{"compound": "baddeleyite-type titanium dioxide", "space_group": "P21/c, monoclinic", "method": "DFT-HSE06", "calculated E_g^dir [eV]": 3.790, "experiment": "TiO2 (anatase, I41/amd): smallest direct gap 3.98 eV (experiment quoted from earlier work)"}
{"compound": "(010) MgCd2Se3 surface", "space_group": "Imm2, orthorhombic", "system": "19.2 Å film", "method": "DFT-HSE06", "calculated E_g^dir [eV]": 2.380}
{"compound": "Sc2S3 (scandium(III) sulfide)", "space_group": "Fddd, orthorhombic", "system": "(010) facet, 7.7 Å film", "method": "DFT-HSE06", "calculated E_g^dir [eV]": 2.168, "experiment": "bulk Sc2S3 (Fddd): band gap 2.8 eV"}
{"compound": "(110) BaCaZnAs2 surface", "space_group": "Cmc21, orthorhombic", "system": "8.4 Å film", "method": "DFT-HSE06", "calculated E_g^dir [eV]": 1.718}
{"compound": "(110) Ba3In2Ge4 surface", "space_group": "C2/m, monoclinic", "system": "8.4 Å film", "method": "DFT-HSE06", "calculated E_g^dir [eV]": 0.335}
{"compound": "(100) IrAsTe surface", "space_group": "P21/c, monoclinic", "system": "12.4 Å film", "method": "DFT-PBEsol", "calculated E_g^dir [eV]": 0.510}
{"compound": "Hg2ZnSe3", "space_group": "P3m1", "system": "(11-20) surface, 6.3 Å film", "method": "DFT-PBEsol", "calculated E_g^dir [eV]": 1.002}
{"compound": "Ba2SbSnP", "space_group": "P21/m, monoclinic", "method": "N12-SX", "calculated E_g^dir [eV]": 0.865}
{"compound": "(001) CsI4 surface", "space_group": "P21/c, monoclinic", "system": "20.4 Å film", "method": "TM", "calculated E_g^dir [eV]": 1.966}
{"compound": "Cs2PdTe2", "space_group": "Immm, orthorhombic", "method": "DFT-PBEsol", "calculated E_g^dir [eV]": 1.319}
{"compound": "Tl2HfSe3", "space_group": "P21/m, monoclinic", "method": "r2SCAN+rVV10", "calculated E_g^dir [eV]": 0.785}
{"compound": "Fr3IrF6", "space_group": "Fm-3m, cubic", "method": "DFT-HSE06", "calculated E_g^dir [eV]": 3.808}